r2SCAN gives tetragonal Al3Sb2As (I-4m2, #119) a computed smallest direct gap of 1.295 eV. PET-OMat-S (machine-learned potential) predicts that NiFe (P-6m2) has a volume of 11.2 Å³/atom. In experiments on NiFe (P4/mmm), the volume is 11.49 Å³/atom (diffraction). GFN1-xTB (tight binding) gives hcp copper (+0.8% biaxial strain in the (0001) plane) an energy relative to the unstrained cell of 0.482 meV/atom and a mean in-plane stress, positive in tension of 0.887 GPa. PET-OMat-S+D3(BJ) (machine-learned potential) gives tetragonal Ba2ZrSnO6 (P4/mmm, #123) a volume of 14.7 Å³/atom. PBE gives InGaSb2N4 (R3m) a density of states within about 0.2 eV of the Fermi level of 0.177 states/eV per atom. HSE06 predicts that a two-dimensional (2D) nanosheet of NbReS4 (remark: doubtful: the gap is so narrow that the bands may be crossed or inverted) has a computed band gap of 0.02 eV. MACE-MPA-0 (machine-learned potential) gives trigonal YInAlN3 (P3m1, #156) (-2% biaxial strain in the (0001) plane) an energy relative to the unstrained cell of 11.19 meV/atom and a mean in-plane stress, positive in tension of -7.657 GPa. PBE+D3(BJ) predicts that trigonal TiSn4S10 (P-3m1, #164) has a volume of 21.7 Å³/atom. r2SCAN predicts that orthorhombic MoReS2Te2 (Imm2, #44) (+2% biaxial strain in the (010) plane) has a lattice constant a of 7.155 Å, a lattice constant b of 7.213 Å, a lattice constant c of 10.53 Å, a density of 7.348 g/cm³, a mean distance to the nearest neighbour of 2.504 Å and a shortest distance from Re to its first shell of neighbours of 2.342 Å. PET-OMAD-S (machine-learned potential) predicts that orthorhombic InAlPSb (Pmm2, #25) (on the lattice of InGaPSb) has a bulk modulus of 59 GPa. r2SCAN+rVV10 gives tetragonal CsLiCoF4 (P4/mmm, #123) a magnetic moment of 0.00 μB/atom. SevenNet-l3i5 (machine-learned potential) predicts that trigonal CoNiTe2 (P-3m1, #164) (+2% uniaxial strain along [0001], other dimensions held) (remark: without LO-TO splitting) has a highest zone-center phonon of 176 cm-1.